First-principles data

[DFT-r2SCAN] In₄GaAs₅ (No. 8), Sn_In center (site 4 of 4), 1 in 12 (remark: doubtful): substitution energy E_sub = 1.1 eV
[DFT-HSE06] InGaTeSe, free-standing 2D crystal (remark: doubtful): E_vac − E_CBM = 3.9 eV
[rev-vdW-DF2] BAs (No. 194), free-standing 2D crystal, 1 layer: E_vac − E_CBM = 4.3 eV
[SevenNet-l3i5 (machine-learned potential)] FePt2Ni4 (R-3m), (11-20) surface, 5.3 Å film: E_surf = 1.9 J m-2
[DFT-PBEsol] Ta₂Nb₃CN₄ (No. 139) (remark: doubtful: the k-mesh, or the interpolation on it, may be too coarse): DOS within ~0.2 eV of EF = 0.416 states/eV per atom
[PBE+D3(BJ)] Nb₂W₂S₅Se₃ (No. 156) (remark: doubtful): DOS within ~0.4 eV of EF = 0.367 states/eV per atom
[HSE06@PBE] SnGe₃Si₂N₈ (No. 6), Sn_Ge⁰ center (site 1 of 3), 28-atom cell: theoretical widest DOS gap near the Fermi level EF = 3.506 eV, theoretical HOMO-LUMO gap = 3.506 eV
[DFT-HSE06] rhombohedral Sb₂Se₃, free-standing 2D crystal, 2 layers: theoretical Eg (direct) = 0.682 eV; vs lab value: bulk Sb2Se3 (Pnma): smallest direct gap 1.22 eV
[DFT-HSE06] Cd₂SeS (No. 115): theoretical energy band gap = 1.8 eV
[revTPSS] periclase (MgO), (110) slab, 9.0 Å film: theoretical energy band gap = 2.2 eV; vs lab value: bulk MgO (Fm-3m): band gap 7.8 eV
[DFT-PBEsol] (100)-oriented Na₅SrCaP₃ surface (No. 119), 7.4 Å film (remark: doubtful: it includes the strain energy of another functional's geometry): E_surf = 0.6 J m-2
[r2SCAN+D3(BJ)-ATM] Ti₃MoSi₂C₆ (No. 5): DOS within ~0.4 eV of EF = 0.430 states/eV per atom
[DFT-PBEsol] (112̄0)-oriented PbCdTe₂ surface (No. 166), 8.7 Å film (remark: doubtful: it includes the strain energy of another functional's geometry): E_surf = 0.3 J m-2
[PBEsol+D3(BJ)] (010)-oriented In₃GaN₄ surface (No. 8), 5.2 Å film (remark: doubtful: it includes the strain energy of another functional's geometry): E_surf = 1.9 J m-2
[DFT-PBE] LaPd₂Pt₃ (No. 65) (remark: doubtful: it includes the strain energy of another functional's geometry): heat of formation = -0.7 eV per atom
[PBE+D3(BJ)] MgZnO₂ (No. 166), Zn_Mg⁰ center, under +2.4% of biaxial strain in the (0001) plane ({111} on the underlying cubic axes), 28-atom cell: theoretical widest DOS gap near the Fermi level EF = 2.022 eV, theoretical HOMO-LUMO gap = 2.022 eV; vs lab value: Mg0.5Zn0.5O (alloy): band gap 4.5 eV (film, metastable solid solution)
[PBE+D3] Pb3SnI8 (P2/m), sheet, 1 layer: theoretical Eg (direct) = 2.435 eV
[DFT (LDA)] Y₂AsPO₈ (No. 119): K0 = 158 GPa
[DFT (LDA)] ScBiSb₂Se₆, free-standing 2D crystal (remark: doubtful): IP = 6.0 eV
[DFT-PBEsol] (010)-oriented AlAsN₂O surface (No. 9), 5.8 Å film: mean nearest-neighbor separation = 1.721 Å, separation of the film's two opposite outermost atomic planes = 4.417 Å, minimum distance between any two atoms = 1.665 Å
[DFT-PBEsol] Cu₂Zn (No. 139): a-axis lattice constant = 2.623 Å, c = 10.40 Å
[PBE+D3(BJ)] Sn₂BrI₃ (No. 156), V_Sn⁰ center (next to 6 I), 24-atom cell, from the pure elements: energy of formation = 2.3 eV
[DFT-PBE] MgZnSe₂ (No. 160): a-axis lattice constant = 4.144 Å, c = 20.36 Å, D_calc = 4.074 g/cc, mean nearest-neighbor separation = 2.510 Å, minimum distance between any two atoms = 2.480 Å
[PBEsol+D3] MgCd3S2Se2 (Cm), (010) surface, 4.2 Å film: E_vac − E_CBM = 3.6 eV
[SCAN] CoSi₂ (No. 139), under -1.2% of biaxial strain in the (001) plane: DOS within ~0.4 eV of EF = 0.336 states/eV per atom
[vdW-DF-cx] (111)-oriented α-Li₂O surface, 13.4 Å film: E_surf = 0.8 J m-2
[rVV10] MgSn₂GeO₄ (No. 6) (remark: doubtful: the cell and its end members may not have kept one structure): mixing energy relative to MgSn₃O₄ and MgGe₃O₄ in the Amm2 structure = 7.357 meV atom⁻¹
[BLYP] (100)-oriented rutile-type WO₂ surface, 7.4 Å film: electron work function = 5.8 eV; vs lab value: WO2 (P21/c): work function 4.95 eV
[DFT-PBE] In₂GaAl₂N₅ (No. 160), In_Al⁰ center (site 1 of 2), 30-atom cell, from the pure elements (remark: doubtful: it includes the strain energy of another functional's geometry): energy of formation = 2.9 eV
[PBE+D3(BJ)] SiSSe (P3m1), Ga substituting for Si, 1 in 9: a-axis lattice constant = 3.369 Å, c = 5.943 Å, average distance from the impurity site to the 6 nearest atoms = 2.494 Å, lattice volume change on a per-atom basis = 1.043 %
[DFT-r2SCAN] Pb4Te2SSe (Pmmm): K0 = 47 GPa
[DFT-r2SCAN] RuNi (No. 166), Pt_Ni center, under -0.8% of biaxial strain in the (0001) plane ({111} on the underlying cubic axes), 25% Pt: DOS within ~0.4 eV of EF = 1.275 states/eV per atom